{"compound": "D019 Fe3Ge", "method": "GGA-PBEsol", "net moment [μB/atom]": 1.6, "experimental value": "saturation moment per atom = 1.65 μB (Ni3Sn type (D019), extrapolated to 0 K)"}
{"compound": "monoclinic Co5Fe2", "space_group": "C2/m", "method": "DFT-LDA", "net moment [μB/atom]": 1.9}
{"compound": "Mn3ZnN", "space_group": "Pm-3m", "method": "r2SCAN+rVV10", "net moment [μB/atom]": 1.7}
{"compound": "cubic CoTi (110) surface", "space_group": "Pm-3m", "system": "10.4 Å thick film", "method": "DFT-LDA", "remark": "doubtful", "net moment [μB/atom]": 0.0}
{"compound": "monoclinic AlCuCo2 (001) surface", "space_group": "C2/c", "system": "6.2 Å thick film", "method": "GGA-PBEsol", "net moment [μB/atom]": 0.6}
{"compound": "orthorhombic VMnLiO4", "space_group": "Cmcm", "method": "DFT-LDA", "remark": "not the ground state", "net moment [μB/atom]": 0.7}
{"compound": "FeCo", "system": "(110)-cut slab, thickness of about 10 Å, with substitution of the outermost Fe by Ga", "method": "r²SCAN", "net moment [μB/atom]": 1.6}
{"compound": "NiCu3", "system": "(111)-cut slab, thickness of about 8 Å, with substitution of the outermost Cu by Pt", "method": "GGA-PBE", "remark": "doubtful", "net moment [μB/atom]": 0.1}
{"compound": "Fe3Al", "space_group": "Fm-3m", "system": "(110) surface, 4.0 Å film", "method": "GGA-PBEsol", "net moment [μB/atom]": 1.6}
{"compound": "tetrataenite (FeNi)", "method": "GGA-PBE", "net moment [μB/atom]": 1.6, "experimental value": "Fe0.5Ni0.5 (alloy, Fm-3m): saturation moment per atom = 1.65 μB (magnetisation)"}
{"compound": "cubic trichromium silicide (Cr3Si)", "space_group": "Fm-3m", "method": "vdW-DF-cx", "net moment [μB/atom]": 0.2}
{"compound": "tetragonal iron dichloride (FeCl2)", "space_group": "P42/mnm", "system": "(100) surface, 11.9 Å thick film", "method": "GGA-PBE", "remark": "not the ground state", "net moment [μB/atom]": 1.3}
{"compound": "1T-chromium ditelluride", "system": "2D sheet, layer count 3", "method": "vdW-DF-C09", "net moment [μB/atom]": 0.8}
{"compound": "MnCoIn2", "space_group": "P4/mmm", "method": "revPBE", "net moment [μB/atom]": 1.0}
{"compound": "lithium iron arsenide (LiFeAs)", "system": "(100)-cut slab, thickness of about 8 Å, with substitution of the outermost Li by Ag", "method": "GGA-PBE", "net moment [μB/atom]": 0.5}
{"compound": "EuS", "space_group": "Fm-3m", "system": "(110) surface, 6.1 Å film", "method": "GGA-PBEsol", "net moment [μB/atom]": 3.5}